First-principles data

With r2SCAN+rVV10, we obtain for NaSnCl3 (Cmc21) (on the lattice of NaSnBr3) a lowest optical phonon at the zone centre (negative if imaginary) of -44.62 cm⁻¹.
Calculations on RaSrMgMoO₆ (F4̄3m) (using the BaSrMgMoO₆ cell parameters) with DFT (r2SCAN) (remark: without LO-TO splitting) yield a highest zone-center phonon of 808 cm⁻¹.
With DFT (r2SCAN), we obtain for spinel ZnGa₂O₄ (Fd3̄m) (+1.5% [110] uniaxial strain) (remark: without LO-TO splitting) a highest zone-center phonon of 703 cm⁻¹. Experimentally, unstrained ZnGa2O4 (Fd-3m) has a highest zone-centre phonon of 706 cm⁻¹ (powder, Raman).
Calculations on SrZn₂N₂ (P3̄m1) with DFT (PBEsol) yield an elastic constant C33 of 232.7 GPa, an elastic constant C44 of 85.76 GPa, a Poisson's ratio (Hill average) of 0.224, a longitudinal speed of sound in a polycrystal of 6.135 km/s, a transverse speed of sound in a polycrystal of 3.659 km/s and an elastic Debye temperature of 509.6 K.
Calculations on LiFeZrSnO₆ (R3) with WC (remark: not the ground state) yield a theoretical band gap of 0.76 eV.
Calculations on β-AgAlO₂ (+3% [001] uniaxial strain) with DFT (PBEsol) yield a volume of 12.6 Å³ per atom. In the lab, unstrained AgAlO2 (Pna21) shows a volume of 12.73 Å³/atom (diffraction).
With PET-OMAD-S (machine-learned potential), we obtain for beta-Ta₂H a formation energy of -0.20 eV per atom. Experimentally, Ta2H (phase not stated) has a formation enthalpy of -32.6 kJ/mol (single crystal, 298 K).
Calculations on AgNCO (P21/m) with DSH yield a theoretical smallest direct gap of 5.870 eV.
With PET-OMAD-S (machine-learned potential), we obtain for ordered PbS₀.₅Se₀.₅ (C2/m) (ε_biax = -1% in the (001) plane) a volume of 26.8 Å³ per atom.
With DFT (r2SCAN), we obtain for TiRhAl₅ (P4/mmm) a resistivity from phonons at 300 K (in the basal plane) of 13.54 μΩ cm, a resistivity from phonons at 300 K (along c) of 17.83 μΩ cm, an electron-phonon coupling constant λ of 0.357 and an electrons' mean free path at 300 K of 10.74 nm.
With rigid-ion Morse (force field), we obtain for Li2O (Fm-3m) a volume of 8.2 Å³ per atom. As measured, it has a volume of 8.19 Å³/atom (diffraction).
With DFT (r2SCAN), we obtain for K₃PbSe₃ (C2/m) a formation energy of -1.06 eV per atom.
Calculations on CsRbSn₂F₆ (Amm2) with hybrid DFT (HSE06) (remark: without LO-TO splitting) yield a highest zone-center phonon of 492 cm⁻¹.
With DFT (PBEsol), we obtain for RhSn₂ (Fm3̄m) a density of states within about 0.2 eV of the Fermi level of 0.386 states/eV per atom, a mean Fermi velocity of 8.422 10⁵ m/s, a shear modulus (Hill average) of 34.36 GPa, a Young's modulus (Hill average) of 93.79 GPa, an elastic constant C11 of 165.9 GPa and an elastic constant C12 of 90.35 GPa.
With r2SCAN+D3(BJ), we obtain for 3R-MoSe2 (R3m) (-1.2% biaxial strain in the (0001) plane) an energy relative to the unstrained cell of 4.453 meV/atom and a mean in-plane stress, positive in tension of -2.824 GPa.
Calculations on ScGa2AlN4 (Pmm2) with DFT (r2SCAN) yield a volume of 11.8 Å³ per atom.
Calculations on BaCaBi₂O₄I₂ (Amm2) with DFT (r2SCAN) yield an electron effective mass of 0.60 electron masses.
Calculations on WMnAl (I4mm) with hybrid DFT (HSE06) yield a density of states within about 0.2 eV of the Fermi level of 0.327 states/eV per atom, a mean Fermi velocity of 3.892 10⁵ m/s, a shear modulus (Hill average) of 127.5 GPa, a Young's modulus (Hill average) of 321.9 GPa, an elastic constant C11 of 411.6 GPa and an elastic constant C12 of 126.3 GPa.
With hybrid DFT (HSE06), we obtain for MgCdPt2In2 (P-4m2) (-2% biaxial strain in the (001) plane) a density of states within about 0.2 eV of the Fermi level of 0.423 states/eV per atom and a mean in-plane stress, positive in tension of -0.600 GPa.
Calculations on ordered Mg₀.₅Cd₀.₅Ag (Fm3̄m) with PET-MAD-S 1.6 (machine-learned potential) yield a volume of 18.3 Å³ per atom. Measurements on it find a volume of 18.29 Å³/atom (diffraction).
With rMS-RPBEl, we obtain for VTl₂F₄ (I4/mmm) (ε_biax = +0.8% in the (001) plane) a density of states within about 0.2 eV of the Fermi level of 0.230 states/eV per atom, a spin polarisation near the Fermi level of 88.28 % and a largest spin moment on one atom of 2.640 μB.
Calculations on Ca3Nb2O8 (C2/m) with MACE-MPA-0 (machine-learned potential) yield a shear modulus (Hill average) of 37.78 GPa, a Young's modulus (Hill average) of 97.69 GPa, a Poisson's ratio (Hill average) of 0.293, a longitudinal speed of sound in a polycrystal of 6.013 km/s, a transverse speed of sound in a polycrystal of 3.254 km/s and an elastic Debye temperature of 433.2 K.
With PET-OMat-S (machine-learned potential), we obtain for Al2CS (P-4m2) a volume of 15.5 Å³ per atom.
With DFT (r2SCAN), we obtain for Ga₃AlN₃As (Cm) a lowest optical phonon at the zone centre (negative if imaginary) of 83.60 cm⁻¹.
Calculations on KNbO₂ (R3m) with vdW-DF-cx yield a volume of 12.6 Å³ per atom.
Calculations on SrPd2SiSb (I4mm) with DFT (PBEsol) (remark: without LO-TO splitting) yield a highest zone-center phonon of 285 cm⁻¹.
With HISS, we obtain for Ga₄AlP₂As₃ (R3m) a theoretical smallest direct gap of 2.299 eV.
Calculations on Cs₂TlCl₅ (I4mm) with AM05 yield a formation energy of -1.36 eV per atom.
With DFT (PBEsol), we obtain for Ba₂CuO₃ (Immm) (-1% [001] uniaxial strain) a density of states within about 0.2 eV of the Fermi level of 0.114 states/eV per atom, an energy relative to the unstrained cell of 0.703 meV/atom and a uniaxial stress, positive in tension of -1.382 GPa.
Calculations on K₃AgZn₂Se₄ (Cm) with BLYP (remark: doubtful: it includes the strain energy of another functional's geometry) yield a formation energy of -0.87 eV per atom.
With DFT (r2SCAN), we obtain for chalcopyrite-type CuPN₂ (ε_biax = -0.8% in the (110) plane) an energy relative to the unstrained cell of 1.644 meV/atom and a mean in-plane stress, positive in tension of -3.476 GPa.
Calculations on CdSiF₆ (R3̄) with DFT (r2SCAN) (remark: doubtful) yield a hole mass (harmonic mean over directions) of 2.661 m_e.